DFT (LDA) gives chalcopyrite AgGaSe2 (I-42d) (at 6 GPa) a volume of 22 Å³ per atom. In the lab, AgGaSe2 (I-42d) at ambient pressure shows a volume of 24.26 Å³/atom (diffraction).
PET-OMat-S (machine-learned potential) predicts that tetragonal SrTiO3 (I4/mcm) has a volume of 12 Å³ per atom. In the lab, it shows a volume of 11.84 Å³/atom (diffraction).
r2SCAN+D3(BJ)-ATM predicts that ordered Sr1.5Ca0.5SO (Cmmm) has a volume of 22 Å³ per atom.
PET-OMat-S (machine-learned potential) predicts that Co2Fe3 (C2/m) (+1.2% biaxial strain in the (001) plane) has a volume of 12 Å³ per atom.
OFR2 gives TaPd2 (Immm) (-2.25% uniaxial strain along [001]) a volume of 15 Å³ per atom. In the lab, unstrained TaPd2 (Immm) shows a volume of 15.36 Å³/atom (diffraction).
DFT-r2SCAN predicts that MgAg2SiSe4 (I-4) has a volume of 25 Å³ per atom.
DFT-r2SCAN gives MoPt2Au2 (P-3m1) (-1% uniaxial strain along [1-100]) a volume of 16 Å³ per atom.
DFT-r2SCAN predicts that In3SnPb2Sb3 (R3) has a volume of 30 Å³ per atom.
DFT-r2SCAN gives SrGe2Te3 (P-3m1) a volume of 30 Å³ per atom.
SevenNet-0 (machine-learned potential) gives NaCaScF6 (P3) a volume of 12 Å³ per atom.
DFT-r2SCAN gives InTe-II a volume of 30 Å³ per atom. When it is measured, the volume is 29.22 Å³/atom (diffraction).
DFT-HSE06 gives B5N2SbPAs (Cm) a volume of 10 Å³ per atom.
PBEsol+D3(BJ) predicts that InAl5P6 (R3) has a volume of 21 Å³ per atom.
DFT-PBEsol gives NiPd2Cu3P6 (R-3) a volume of 14 Å³ per atom.
DFT-HSE06 gives HfV3P2 (I4mm) a volume of 14 Å³ per atom.
DFT-r2SCAN predicts that ζ′-Au5Sn has a volume of 18 Å³ per atom. Measurements on Au5Sn (R32) find a volume of 17.88 Å³/atom (diffraction).
r2SCAN+rVV10 gives Mo3TeS2Se3 (Cm) a volume of 21 Å³ per atom.
DFT-r2SCAN predicts that ordered BeZn0.5Cd0.5Te2 (Pm) has a volume of 27 Å³ per atom.
DFT-r2SCAN predicts that CaCd2ZnSe4 (R3m) (at 2 GPa) has a volume of 28 Å³ per atom.
SevenNet-0 (machine-learned potential) predicts that ordered HgSe0.8Te0.2 (R3m) (+1.2% uniaxial strain along [0001]) has a volume of 32 Å³ per atom.
DFT-HSE06 gives CuGe2Te3 (Imm2) a volume of 25 Å³ per atom.
r2SCAN+SOC gives Ca2CdAl7 (P4mm) a volume of 21 Å³ per atom.
OFR2 predicts that Ru2NiAl3 (P4/mmm) has a volume of 13 Å³ per atom.
DFT (LDA) predicts that elpasolite Cs2KCuF6 has a volume of 16 Å³ per atom.